Computed values

rhombohedral Ga2Al3P2As3 in R3m, no. 160; DFT (PBE); E_f: -0.46 eV per atom
CdI2-type PtSe2, +1% biaxial strain in the (0001) plane; PBE+D3(BJ); mean atomic volume: 19.9 Å^3/atom [expt.: unstrained PtSe2 (P-3m1): volume = 20.18 Å³/atom (diffraction)]
orthorhombic CsCdClI2 in Pmmm, no. 47, +1% biaxial strain in the (010) plane; DFT (PBE); a: 4.532 Å; cell length b: 5.244 Å; c-axis length: 8.341 Å; density: 4.478 g/cm3; average distance from each atom to its closest neighbor: 3.090 Å; minimum distance from Cs to its nearest neighbors: 4.044 Å
rhombohedral WRu3 in R-3m, no. 166; PET-OMAD-S (machine-learned potential); E_f: 0.39 eV per atom